Au2Ni3 (I4/mmm), at 3 GPa by rVV10 -> magnetic moment 0.23 μB/atom
Sr2ZnTe2F2 (P-4m2) by DD-RSH-CAM -> computed direct band gap 3.298 eV
Ag3TaS2Te2 (C2) by PBEsol -> hole conductivity effective mass (directional harmonic mean) 0.650 m_0, Hill shear modulus 7.98 GPa, aggregate Young's modulus Y (VRH) 22.44 GPa, νH 0.406, polycrystalline longitudinal elastic wave velocity vl 2.776 km s⁻¹
NbRuAs (F-43m) by LDA -> νH 0.345, polycrystalline longitudinal elastic wave velocity vl 5.896 km s⁻¹, S-wave velocity of the polycrystalline material 2.868 km s⁻¹, elastic-constant Debye temperature TD 375.0 K
8H-zinc monosulfide, -3.6% biaxial strain in the (10-10) plane, other dimensions held by PBEsol -> lowest optical phonon frequency at Γ (imaginary shown as negative) 30.25 cm-1
CaNbSbO6 (Cm) by PBEsol -> elastic-constant Debye temperature TD 438.5 K
Ca4Pt2FeNiN2 (I4/mmm), +1.6% biaxial strain in the (001) plane by PBEsol -> DOS near EF (about ±0.2 eV) 0.379 states/eV per atom, near-EF spin polarization -14.50 %, largest on-site spin moment 1.259 Bohr magnetons, elastic strain energy 4.580 meV per atom, direction-averaged in-plane stress σip (positive for tension) 2.615 GPa
SrK2SiS3Se (P1) by HSE06 -> conduction-band effective mass 0.33 m_0
BeMg4S3Te2 (R3m) by SevenNet-l3i5 (machine-learned potential) -> volume 25.4 Å³ per atom
NiAs-type TiAs (P63/mmc), +1.5% shear strain between [11-20] and [1-100] by HSE06 -> DOS near EF (about ±0.2 eV) 0.594 states/eV per atom, average vF 3.117 10⁵ m/s
gamma-indium(II) selenide (R3m) by optB86b-vdW -> volume 29.7 Å³ per atom
Ag (metallic silver), +2% uniaxial strain along [110], other dimensions held by TASK -> DOS near EF (about ±0.2 eV) 0.245 states/eV per atom, average vF 15.64 10⁵ m/s, intraband plasma frequency ωp (isotropic average) 9.600 eV, orientation-averaged ρλ product 8.570 10⁻¹⁶ Ω m² [lab value: unstrained Ag (Fm-3m): plasma energy = 9.01 eV (Drude fit by eye to infrared optical constants)]